DFT results

Within SevenNet-l3i5 (machine-learned potential), YScAlN3 in P3m1 (-1% biaxial strain in the (0001) plane) is found to have a volume per atom of 11.4 A^3/atom. Within MACE-MPA-0 (machine-learned potential), HfTaC2 (hafnium tantalum carbide) in P-6m2, hexagonal is found to have a modulus of rigidity (Hill average) of 78.97 GPa, a Hill-averaged Young's modulus of 214.8 GPa, a Hill-averaged Poisson ratio of 0.360, a vL (polycrystal) of 5.567 km/s, a vt (polycrystal) of 2.605 km/s and a Debye temperature from elastic constants of 365.1 K. In experiments on HfTaC2 (alloy, Fm-3m), the Young's modulus is 559.3 GPa.